DFT results

formula, symmetry, system, method, cell volume per atom [A^3/atom], measured
NbVSb4, Cm, -, r2SCAN, 21.9, -
LiTiCoGe, F-43m, -, r2SCAN, 12.1, -
TiVO4, P2/m, -, r2SCAN+U, 11.3, -
GaScCaO₄, P2₁2₁2₁, spin-unpolarized, r2SCAN+U, 11.5, -
CoGeS₄, R3̄m, -, r2SCAN+rVV10, 17.3, -
Li3O, P-3m1, -, r2SCAN, 11.4, -
SrScCoRuAg, P3m1, -, r2SCAN, 22.0, -
VS, Pmmn, -, r2SCAN, 15.9, VS (P63/mmc): volume 14.21 Å³/atom (diffraction)
Y3TiPd4Sb4, P-43m, -, r2SCAN, 22.8, -
SiS3, P21/c, -, r2SCAN+rVV10, 23.8, -
Hf2Mn3Al, R-3m, -, r2SCAN, 16.3, -
Hf₅C₄O, C2/m, -, r2SCAN, 12.4, -
W4Ge3, P4/mmm, -, r2SCAN, 15.3, -
Mo₂WO₇, P2₁/c, -, r2SCAN+rVV10, 11.2, -
Re₄MoWC₄, P6̄m2, -, r2SCAN, 11.1, -
potassium aurate, Pmmm, -, r2SCAN, 15.9, volume 15.75 Å³/atom (diffraction)
ZnNbN, P3m1, -, r2SCAN, 13.1, -
molybdenum diphosphide, P6₃/mmc, -, r2SCAN+rVV10, 16.3, -
AgGeSiTe4, Pbcm, -, r2SCAN+rVV10, 31.8, -
Ni₄Ta₂Ca, P4/mmm, -, r2SCAN, 16.8, -
Sc₂NiS₄, Imma, -, r2SCAN, 20.1, -
Sn₃CrP₄, P1̄, -, r2SCAN+rVV10, 20.5, -
MgSiO₅Te, C2/c, -, r2SCAN+rVV10, 12.6, -
NbWS5, Pm, -, r2SCAN+rVV10, 20.1, -